First-principles data

Calculations on a two-dimensional structure of Zr₂VWSe₈ (on the lattice of Zr2VWS8) with DFT-PBE (remark: doubtful) yield a magnetization M of 0.15 μB per atom.

Calculations on BaSr₂Ru₃O₉ (#65) (-4.5% biaxial strain in the (100) plane) with MS2 (remark: doubtful: the cell isn't fully relaxed) yield a magnetization M of 0.33 μB per atom.

Calculations on YFeS₃ (#221) with DFT-PBE (remark: doubtful) yield a magnetization M of 0.54 μB per atom.

Calculations on NiFe (#12) (+1.5% uniaxial strain along [010]) with DFT-PBE yield a magnetization M of 1.63 μB per atom. In experiments on unstrained Fe0.5Ni0.5 (alloy, Fm-3m), the saturation moment per atom is 1.65 μB (magnetisation).